Formula	Symmetry	System	Theory	Remark	Enthalpy of formation [eV/atom]	measured
Ta2SiGe	Pmc21	-	PET-OMat-S (machine-learned potential)	-	-0.22	-
Al4BN4Sb	R3m	-	PBEsol	-	-0.84	-
GaCr3N	Cmcm	-	r2SCAN	doubtful	-0.31	-
NiPt3Fe4	Pmmm	-	MACE-MPA-0 (machine-learned potential)	-	-0.19	-
ZrCs2ClBr5	I4mm	-	PBEsol	-	-1.87	-
Rb2SiAsP	Ima2	-	PBEsol	-	-0.46	-
AlInPSb	Pmmm	-	mBEEF	doubtful: it includes the strain energy of another functional's geometry	0.39	-
MoLa4SbSe2	P2/m	-	SevenNet-l3i5 (machine-learned potential)	-	-1.00	-
ZnHgSeTe	P1	P1-type order, 58% pairs of dissimilar atoms	PBEsol	-	-0.35	-
AgPd2Zn	Fm-3m	started as Fm-3m	HSE06	-	-0.44	-
MoTi2SiGe5	C2	-	r2SCAN	-	-0.32	-
Cu3MnTe4	P-43m	-	mBEEF	doubtful: it includes the strain energy of another functional's geometry	-0.19	-
GaAlNb2	P2/c	-	MACE-MPA-0 (machine-learned potential)	-	-0.25	-
Ti2ScSrBa2O9	P-3m1	-	MACE-MPA-0 (machine-learned potential)	-	-3.17	-
Ga6ScMg5La3	F222	-	MACE-MPA-0 (machine-learned potential)	-	-0.47	-
Ga4Al4Cr3	Cm	-	BEEF-vdW	doubtful: it includes the strain energy of another functional's geometry	-0.05	-
Cu3FeHf4	Pmmm	-	r2SCAN	doubtful: it includes the strain energy of another functional's geometry	-0.10	-
ZrPt2SSe5	P3m1	-	HSE06+D3(BJ)	doubtful: it includes the strain energy of another functional's geometry	-0.81	-
MoZnN2	P-6m2	-	LDA	doubtful: it includes the strain energy of another functional's geometry	-0.32	-
Al4Fe5Si	P4/mmm	-	HSE06	doubtful: it includes the strain energy of another functional's geometry	0.05	-
Ni2Pd5Si2Ge2	P3m1	-	r2SCAN	-	-0.36	-
Ba2Ca2LiZn	Amm2	-	r2SCAN	-	-0.06	-
AlAuO2	R3m	-	RPA@r2SCAN	doubtful: it includes the strain energy of another functional's geometry	-1.47	-
Pb2Pd2Nd	I4/mmm	-	PBEsol	not the ground state; doubtful: the run may have ended in a false, metastable or unconverged electronic or spin state	-0.34	-
PdSi	Pm-3m	-	RPA@r2SCAN	-	-0.20	PdSi (Pnma): formation enthalpy = -57.8 kJ/mol
C3Cl3BrN2S3	P21/m	-	r2SCAN+D3(BJ)	-	0.12	-
NaCuIn2Se2Te2	C2	-	LDA	-	-0.42	-
Al2YLaO6	Pmma	Pmma-type order, 67% pairs of dissimilar atoms	LDA	doubtful: it includes the strain energy of another functional's geometry	-3.66	-
Au5CaGe2	Immm	-	r2SCAN	-	-0.27	-
Ni5Fe4	I4/mmm	-	MACE-MPA-0 (machine-learned potential)	-	-0.04	-
CaSn2Te3	P-3m1	-	PBEsol	-	-0.70	-
IrGe	P63/mmc	-	SCAN	doubtful: it includes the strain energy of another functional's geometry	-0.37	IrGe (Pnma): formation enthalpy = -66.2 kJ/mol (by direct synthesis calorimetry)